Calculated properties

- tetragonal Ga2SbBi (space group P4mm): LAK (remark: doubtful) DOS near EF (about ±0.2 eV) 0.224 states/eV per atom, average band velocity magnitude at EF 6.456 10⁵ m/s
- tetragonal Nb2Se5 (space group I4/mmm), 4 GPa: AM05 DOS near EF (about ±0.2 eV) 0.465 states/eV per atom
- rocksalt HfN (space group Fm-3m): vdW-DF-cx DOS near EF (about ±0.2 eV) 0.297 states/eV per atom, average band velocity magnitude at EF 11.18 10⁵ m/s
- BaPb (space group Cmcm), -1.6% biaxial strain in the (001) plane: PBEsol (remark: doubtful) DOS near EF (about ±0.2 eV) 0.419 states/eV per atom
- fluorite-type Al2Pt: PBEsol DOS near EF (about ±0.2 eV) 0.393 states/eV per atom, average band velocity magnitude at EF 9.889 10⁵ m/s
- rhombohedral BiCd2Cl (space group R3m): r²SCAN+D3(BJ) DOS near EF (about ±0.2 eV) 0.182 states/eV per atom, average band velocity magnitude at EF 3.811 10⁵ m/s
- cubic Eu3SrO4 (space group Pm-3m): r2SCAN DOS near EF (about ±0.2 eV) 0.399 states/eV per atom, spin polarization ratio near the Fermi energy 87.16 %, maximum site-projected spin moment 6.670 μB
- antiperovskite Co4N, uniaxially strained by +2.4% along [111]: PBEsol DOS near EF (about ±0.2 eV) 1.346 states/eV per atom, spin polarization ratio near the Fermi energy -78.41 %, maximum site-projected spin moment 1.903 μB, energy relative to the unstrained structure 4.005 meV per atom, axial stress under uniaxial loading (tensile positive) 5.376 GPa; vs experiment: Co4N (Pm-3m): ordered moment 1.48 μB (film, for Co, 300 K, XMCD)
- monoclinic Mo2W3C5 (space group Cm), +1.5% (100) biaxial strain: PBE DOS near EF (about ±0.2 eV) 0.178 states/eV per atom
- A15 V3Ge (space group Pm-3n), lattice parameters set to V3Si values: rVV10 DOS near EF (about ±0.2 eV) 1.541 states/eV per atom, maximum site-projected spin moment 0.000 μB
- Ti2NbN3 (space group P-3m1): r2SCAN DOS near EF (about ±0.2 eV) 0.438 states/eV per atom
- hexagonal Ga2Cd3Ge3C2 (space group P-6m2), 3 GPa: r2SCAN DOS near EF (about ±0.2 eV) 0.415 states/eV per atom